Within GFN1-xTB (tight binding), tetragonal SnPb3SeTe3 (space group P4/mmm) (uniaxially strained by +0.5% along [110]) is found to have an energy relative to the unstrained cell of 0.666 meV/atom and a uniaxial stress, positive in tension of 1.530 GPa. Within optB86b-vdW, hexagonal tungsten mononitride (WN) (space group P6_3/mmc) is found to have a volume of 10.1 Å³/atom. In experiments on WN (P-6m2), the volume is 10.23 Å³/atom (diffraction). A sheet of Sc2Ge2Se5 (-1% biaxial strain in its plane) was studied in hybrid DFT (HSE06), where its ionization energy equals 5.64 eV. Au3Ag5Sn8 (space group Pm) was studied in MACE-MPA-0 (machine-learned potential), where its energy of formation equals -0.06 eV/atom. Within r2SCAN+D3(BJ), RuBr3 (space group P63/mcm) is found to have a volume of 26.2 Å³/atom. Experiment gives RuBr3 (P63/mcm) a volume of 26.69 Å³/atom (293 K, diffraction). Within MACE-MPA-0 (machine-learned potential), Ga3PAs2 (space group Cm) (-1% uniaxial strain along [010]) is found to have a lowest optical phonon at the zone centre (negative if imaginary) of 69.67 cm⁻¹. Within DFT (r2SCAN), tetragonal PbSnCs2Cl6 (space group P4/mmm) ((001) biaxial strain, ε∥ = +2%, ε⊥ = 0) is found to have a calculated band gap of 1.54 eV. Within PBE+U, LuFe4B3O10 (space group Cm) is found to have an energy of formation of -2.45 eV/atom. chalcopyrite beryllium silicon nitride (space group I-42d) (+1.6% [001] uniaxial strain, lateral dimensions fixed) was studied in DFT (PBEsol), where its static permittivity equals 8.7. A sheet of In3GaSe3S (-0.75% biaxial strain in its plane) was studied in DFT (PBEsol) (remark: doubtful), where its hole mass (harmonic mean over directions) equals 0.306 m_e. spinel nickel cobaltite (space group Fd-3m) was studied in MS2, where its net moment equals 0.29 μB/atom. Experiment gives NiCo2O4 (Fd-3m) a saturation moment per atom of 0.214 μB (spinel, 0 K). rhombohedral GeSi5C5Sn (space group R3) ((0001) biaxial strain, ε = -1%) was studied in DFT (PBE) (remark: doubtful), where its mean electron mass equals 0.36 m_e. tetragonal PbSiGe2 (space group P-4m2) was studied in SevenNet-l3i5 (machine-learned potential), where its volume equals 27.0 Å³/atom. Within DFT (PBE), monoclinic NiPdPt2Si4 (space group Pm) (uniaxially strained by -1% along [001]) is found to have a volume of 14.5 Å³/atom. ZB gallium arsenide (uniaxially strained by +1.6% along [110]) was studied in DFT (PBE), where its energy relative to the unstrained cell equals 1.859 meV/atom and its uniaxial stress, positive in tension equals 1.541 GPa. Within DFT (PBE), alpha-germanium telluride (space group R3m) is found to have an elastic constant C33 of 36.66 GPa, an elastic constant C44 of 26.03 GPa, a Poisson's ratio (Hill average) of 0.206, a longitudinal speed of sound in a polycrystal of 3.313 km/s, a transverse speed of sound in a polycrystal of 2.017 km/s and an elastic Debye temperature of 218.1 K. When GeTe (R3m) is measured, the Poisson's ratio is 0.25 (rhombohedral, ceramic, 300 K, derived from ultrasonic sound velocities), the longitudinal speed of sound is 3.384 km/s (rhombohedral, ceramic, 300 K, ultrasonic flaw detector), the transverse speed of sound is 1.8 km/s (polycrystal, resonant ultrasound spectroscopy) and the Debye temperature is 166 K (calorimetric, from liquid-helium-range heat capacity). Within PBE+D3(BJ), CuAlAsCl (space group R3m) is found to have an energy of formation of -0.28 eV/atom. orthorhombic Sn2NbSc (space group Pmn2_1) was studied in PET-OMat-S (machine-learned potential), where its volume equals 22.2 Å³/atom. tetragonal HZO (HfZrO4) (space group P-4m2) ((110) biaxial strain, ε = -1.6%) was studied in PET-OMAD-S (machine-learned potential), where its energy relative to the unstrained cell equals 7.362 meV/atom and its mean in-plane stress, positive in tension equals -7.039 GPa. Mn3Ir (space group P63/mmc) (-1.5% uniaxial strain along [1-100]) was studied in DFT (PBE), where its calculated band gap equals 0.00 eV. Experimentally, unstrained Mn3Ir (L12 (AuCu3 type), Pm-3m) has a band gap of 0 eV (metallic, no gap). cubic BiRb3Cl6 (space group Fm-3m) was studied in DFT (LDA), where its calculated band gap equals 3.68 eV. Within DFT (PBE), HfMoN2 (space group P-6m2) (+1% biaxial strain in the (0001) plane) is found to have a density of states within about 0.2 eV of the Fermi level of 0.651 states/eV per atom, an energy relative to the unstrained cell of 3.036 meV/atom and a mean in-plane stress, positive in tension of 4.737 GPa. cubic beryllium (Be) (space group Fm-3m) was studied in DFT (r2SCAN), where its density of states within about 0.2 eV of the Fermi level equals 0.072 states/eV per atom. monoclinic Ta2LuYO8 (space group C2) ((001) biaxial strain, ε∥ = +2.4%, ε⊥ = 0) was studied in DFT (PBE), where its hole mass (harmonic mean over directions) equals 1.827 m_e, its energy relative to the unstrained cell equals 12.41 meV/atom and its mean in-plane stress, positive in tension equals 6.548 GPa. Within DFT (r2SCAN), tetragonal Hf2CaSr2O7 (space group I4mm) (under 4.5 GPa pressure) is found to have a hole mass (harmonic mean over directions) of 1.375 m_e. rhombohedral SnMgLi2Ge2 (space group R3m) ((0001) biaxial strain, ε = +1.6%) was studied in DFT (PBE), where its calculated band gap equals 0.00 eV. tetragonal In4GaAs2Bi3 (space group I-4m2) was studied in DFT (PBEsol), where its volume equals 32.9 Å³/atom. InTe (space group P-6m2) (+1.5% biaxial strain in the (0001) plane, other dimensions held) was studied in PBE+D3(BJ), where its mean distance to the nearest neighbour equals 2.830 Å, its shortest distance from Te to its first shell of neighbours equals 2.868 Å and its longest distance from Te to its first shell of neighbours equals 2.870 Å. tetragonal Sn4C3Ge (space group P-4m2) was studied in DFT (r2SCAN), where its density of states within about 0.2 eV of the Fermi level equals 0.083 states/eV per atom. Within MEAM (force field), L12 Pt3Ni (space group Pm-3m) ((110) biaxial strain, ε∥ = -3.6%, ε⊥ = 0) is found to have an energy relative to the unstrained cell of 75.81 meV/atom and a mean in-plane stress, positive in tension of -26.67 GPa. cubic TiHfPb2O6 (space group Fm-3m) ((001) biaxial strain, ε∥ = +2%, ε⊥ = 0) was studied in DFT (r2SCAN) (remark: doubtful), where its mean electron mass equals 0.94 m_e. A sheet of MoReSe4 (+1% biaxial strain in its plane) was studied in WC, where its work function equals 4.32 eV.